defect chalcopyrite cadmium indium telluride by PBE+D3 -> unit-cell edge length a 6.244 Å, unit-cell parameter c 12.454 Å [lab value: a = 6.205, c = 12.41 Å (defect chalcopyrite, 298 K)]
Pb2MnO4 [P-42_1c, tetragonal] by r2SCANh -> unit-cell edge length a 12.867 Å, unit-cell parameter c 5.107 Å [lab value: a = 12.773, c = 5.142 Å (diffraction)]
eta-TiNi3 [P63/mmc] by r2SCAN-L -> unit-cell edge length a 5.082 Å, unit-cell parameter c 8.282 Å [lab value: a = 5.101, c = 8.307 Å (D0_24)]
cotunnite-type SrH2 [Pnma] by PBE0 -> unit-cell edge length a 6.344 Å, b lattice parameter 3.847 Å, unit-cell parameter c 7.284 Å [lab value: a = 6.382, b = 3.874, c = 7.322 Å (powder X-ray diffraction, on the paper's own axes)]